AgAuF5 (C2/c) / r2SCAN / volume 16.4 Å³ per atom
full-Heusler Fe2MnGe / PBE / volume 11.6 Å³ per atom
Ce3CuGa2Al3 (#189) / PBE / volume 21.2 Å³ per atom
Li2BaSn (#59) / PBE / volume 28.6 Å³ per atom
LiFeCr4S8 (#216) / r2SCAN / volume 17.8 Å³ per atom
MnWCl7 (#131) / r2SCAN+U / volume 29.5 Å³ per atom
CsLiCd2Te3 (#17) / r2SCAN+rVV10 / volume 34.0 Å³ per atom
monoclinic lithium boronitride / r2SCAN / volume 9.3 Å³ per atom [measured: Li3BN2 (P42/mnm): volume = 9.45 Å³/atom (diffraction)]
TcO(SO4)·H2O (#2) / r2SCAN / volume 11.2 Å³ per atom
LiSrP (#62) / r2SCAN / volume 21.7 Å³ per atom
ThPtP (#187) / r2SCAN / volume 20.4 Å³ per atom
BiCu3Ir4O12 (#204) / r2SCAN / volume 10.6 Å³ per atom
Sr2SiO3(CO3) (P21) / r2SCAN / volume 13.8 Å³ per atom
BaMnO4 (Pnma) / r2SCAN / volume 15.2 Å³ per atom [measured: volume = 15.10 Å³/atom (diffraction)]
K2PtAs2 (#61) / r2SCAN / volume 23.5 Å³ per atom
P4N3Cl11 (#146) / r2SCAN+D4 / volume 25.9 Å³ per atom